AuS2I (#20) | HSE06+D3 | mean atomic volume 30 Å³ per atom
Hf2MnTe4 (#12) | r2SCAN | mean atomic volume 27 Å³ per atom
BaPt3Cu2 (#191), +1.2% uniaxial deformation along [0001] | HSE06 | mean atomic volume 18 Å³ per atom
RaCrF6 (#166) | PBEsol | mean atomic volume 14 Å³ per atom
TiNiCu2 (#11), biaxial ε_∥ = -1%, (001) plane | PBEsol | mean atomic volume 12 Å³ per atom
MgLa2Zn3 (#123) | PBEsol | mean atomic volume 22 Å³ per atom
LaRu2FeO6 (R3) | r2SCAN | mean atomic volume 12 Å³ per atom
CuInTe2 (#31) | PBEsol | mean atomic volume 30 Å³ per atom; vs observed: CuInTe2 (I-42d): volume = 29.33 Å³/atom (diffraction)
TiTe3 (P4/mmm) | MACE-MPA-0 (machine-learned potential) | mean atomic volume 28 Å³ per atom
TaVS5 (#2) | PBEsol | mean atomic volume 18 Å³ per atom
F (#166), at p = 4 GPa | HSE06+D3 (remark: doubtful: two programs disagree under rVV10) | mean atomic volume 12 Å³ per atom
FeCu4Ni4 (#139) | PBEsol | mean atomic volume 11 Å³ per atom
BaLaMn2S5 (#123), at p = 8 GPa | PET-OMat-S (machine-learned potential) | mean atomic volume 19 Å³ per atom
Cd2SeTe (P-4m2), +3% uniaxial strain along [100] | Stillinger-Weber (force field) | mean atomic volume 31 Å³ per atom
NaPbCoH6 (F-43m) | r2SCAN | mean atomic volume 10 Å³ per atom
YGe3 (#63) | SevenNet-l3i5 (machine-learned potential) | mean atomic volume 21 Å³ per atom
Pb2SSe (#141) | PBEsol | mean atomic volume 27 Å³ per atom
Nb3S (#223) | MS-B86bl | mean atomic volume 16 Å³ per atom
YCu4Al2 (I4/mmm), -3.6% biaxial strain in the (001) plane | r2SCAN | mean atomic volume 14 Å³ per atom
SnNi3Au3In3 (#156) | PBEsol | mean atomic volume 19 Å³ per atom
C2H7N3S2 (#2) | rVV10 | mean atomic volume 10 Å³ per atom
La6Sb3PSe2 (C2/m) | MACE-MPA-0 (machine-learned potential) | mean atomic volume 32 Å³ per atom
Ba4Si3O10 (I4/mmm) | r2SCAN | mean atomic volume 12 Å³ per atom
ScFe5 (#191) | r2SCAN | mean atomic volume 14 Å³ per atom
rocksalt BaO | PBEsol | mean atomic volume 21 Å³ per atom
SrHfSe3 (I4/mcm) | r2SCAN | mean atomic volume 27 Å³ per atom
Ga6Al2P5Sb3 (R3m) | r2SCAN | mean atomic volume 23 Å³ per atom
A15 Mo3Pt, biaxial ε_∥ = -1%, (001) plane | MEAM (force field) | mean atomic volume 14 Å³ per atom; vs observed: unstrained Mo3Pt (Pm-3n): volume = 15.50 Å³/atom (diffraction)
Ga5N4P (I-4m2), +0.5% biaxial strain in the (001) plane | GFN1-xTB (tight binding) | mean atomic volume 15 Å³ per atom
Li2HgSiSTe3 (#8) | PBEsol | mean atomic volume 27 Å³ per atom
TiCl2 (#42), biaxial ε_∥ = +1%, (010) plane | rVV10 | mean atomic volume 20 Å³ per atom
orthorhombic La2CuO4, biaxial ε_∥ = -1.5%, (001) plane | PBEsol | mean atomic volume 13 Å³ per atom; vs observed: unstrained La2CuO4 (Cmce): volume = 13.58 Å³/atom (diffraction)